First-principles data

DFT-PBE run on CsKCr4As4 (C2/m) finished: cell parameter a = 16.81 angstrom, b lattice parameter = 3.790 angstrom, lattice parameter c = 6.722 angstrom, crystal density = 5.375 g/cm^3, avg. NN distance rNN = 2.618 angstrom, conventional unit-cell parameter β = 101.4 degrees
MACE-MPA-0 (machine-learned potential) run on LiCu3In2 (P-6m2) finished: cell volume per atom = 18.7 Å³ per atom
LAK run on AuCu3InBi (P-6m2) finished: computed VBM–CBM gap = 0.00 eV
DFT (LDA) run on TaVO4 (Cmmm, no. 65) finished: net spin moment = 0.33 μB/atom
PBE+D3(BJ) run on diantimony tritelluride (R-3m, no. 166), -3% isotropic strain within the (0001) plane (remark: doubtful) finished: total energy per atom referenced to zero strain = 12.63 meV/atom
DFT (LDA) run on ordered W0.5Mo0.5N (P3m1, no. 156), +0.5% isotropic strain within the (0001) plane finished: cell volume per atom = 9.9 Å³ per atom
HSE06@PBE run on spinel trigermanium tetranitride finished: computed direct band gap = 3.486 eV
DFT-PBEsol run on SnSi2O6 (C2, no. 5), under uniaxial strain of +3% in the [100] direction finished: total energy per atom referenced to zero strain = 1.575 meV/atom, uniaxial stress σ (positive in tension) = 1.250 GPa
DFT-PBE run on scandium orthoniobate (Cmmm, no. 65) finished: ΔHf = -3.05 eV per atom
GW (G0W0 from PBE) run on SiGe (R-3m) finished: computed VBM–CBM gap = 0.96 eV [experimental value: Si0.5Ge0.5 (alloy, amorphous): optical gap 1.43 eV (film, hydrogenated a-Si,Ge:H, about 50 at.% Ge, magnetron sputtered, Tauc plot)]
DFT-PBE run on TiW (Cmmm, no. 65) (remark: without LO-TO splitting) finished: highest Γ-point phonon frequency = 229 cm^-1
DFT-r2SCAN run on ordered Ta0.4Nb0.6As (C2/m, no. 12) finished: ΔHf = -0.32 eV per atom
DFT-r2SCAN run on AgCu2Al (R-3m, no. 166), under 4.5 GPa finished: density of states N(E) averaged over approximately EF ± 0.2 eV = 0.247 states/eV per atom
MACE-MPA-0+D3(BJ) (machine-learned potential) run on ordered Mg0.6Zn0.4O (R-3m, no. 166), -1.5% isotropic strain within the (0001) plane finished: total energy per atom referenced to zero strain = 4.922 meV/atom, avg. in-plane stress (+ = tension) = -5.563 GPa
DFT-PBEsol run on FePtPdNi (Pmmm), +2% uniaxial strain along [010] finished: density of states N(E) averaged over approximately EF ± 0.2 eV = 0.862 states/eV per atom, Fermi-surface average of vF = 3.114 10⁵ m/s, DOS spin polarization near EF = -54.25 %, maximum site-projected spin moment = 3.103 μ_B, total energy per atom referenced to zero strain = 2.895 meV/atom, uniaxial stress σ (positive in tension) = 3.692 GPa
MACE-MPA-0+D3(BJ) (machine-learned potential) run on Li3PSeS3 (Aem2, no. 39) finished: ΔHf = -0.97 eV per atom
RPBE run on Pb2ZnS2Se (P-3m1) (remark: doubtful) finished: density of states N(E) averaged over approximately EF ± 0.2 eV = 0.017 states/eV per atom
DFT-PBEsol run on CrMoN2 (P-3m1, no. 164), -1.2% isotropic strain within the (0001) plane (remark: doubtful) finished: density of states N(E) averaged over approximately EF ± 0.2 eV = 0.665 states/eV per atom, Fermi-surface average of vF = 4.519 10⁵ m/s
PW91 run on ordered Hf0.25Zr0.75N (P-3m1, no. 164), ordering with P-3m1 symmetry, 12% of pairs unlike finished: density of states N(E) averaged over approximately EF ± 0.4 eV = 0.275 states/eV per atom
MACE-MPA-0+D3(BJ) (machine-learned potential) run on MoSeTe (P63mc) finished: cell volume per atom = 22.4 Å³ per atom
DFT-PBEsol run on Li7Mn4CoO12 (C2), -1% biaxial strain in the (001) plane (remark: not the ground state) finished: cell parameter a = 4.971 angstrom, b lattice parameter = 8.339 angstrom, lattice parameter c = 9.621 angstrom, crystal density = 4.370 g/cm^3, avg. NN distance rNN = 1.935 angstrom, shortest Li nearest-neighbour distance = 1.986 angstrom
DFT-PBE run on Hf2TaNbC4 (C2/m, no. 12), [010]–[100] shear strain: +2.25% finished: density of states N(E) averaged over approximately EF ± 0.4 eV = 0.294 states/eV per atom, total energy per atom referenced to zero strain = 3.959 meV/atom, shearing stress = 4.788 GPa
DFT-PBEsol run on PdNiGeSi (Pmn2_1, no. 31), +1.6% isotropic strain within the (001) plane finished: cell volume per atom = 14.1 Å³ per atom
DFT-PBE run on ordered Sc0.25In0.75N (Cm, no. 8) finished: computed direct band gap = 0.790 eV
HSE06@PBE run on 8H-SiC (P63mc), +1.6% uniaxial strain along [1-100] finished: computed direct band gap = 3.822 eV [experimental value: unstrained SiC (cubic, F-43m): smallest direct gap 6.0 eV (300 K)]
Stillinger-Weber (force field) run on zincblende cadmium monosulfide (F-43m, no. 216), under 4 GPa finished: cell volume per atom = 23.4 Å³ per atom [experimental value: CdS (F-43m) at ambient pressure: volume 24.81 Å³/atom (diffraction)]
DFT (LDA) run on GeBiSbS4, sheet (remark: doubtful) finished: electron affinity = 6.09 eV
MACE-MPA-0 (machine-learned potential) run on Ti2V2Si3Ge (Pm, no. 6) finished: incompressibility = 143 GPa
TPSS run on hexagonal lithium iodide, ε_biax = +2.4% in the (0001) plane, all other strains zero finished: computed VBM–CBM gap = 4.58 eV [experimental value: LiI (P63mc): optical gap 6.12 eV (film, exciton spectrum)]
AM05 run on BaPb3 (Pm-3m, no. 221) finished: cell volume per atom = 32.7 Å³ per atom
GW (G0W0 from PBE) run on carbon (Fd-3m, no. 227) finished: computed VBM–CBM gap = 5.45 eV [experimental value: band gap 5.47 eV (diamond II)]
rSCAN run on AlTaSe4 (I41md) (remark: doubtful: it includes the strain energy of another functional's geometry) finished: ΔHf = -0.73 eV per atom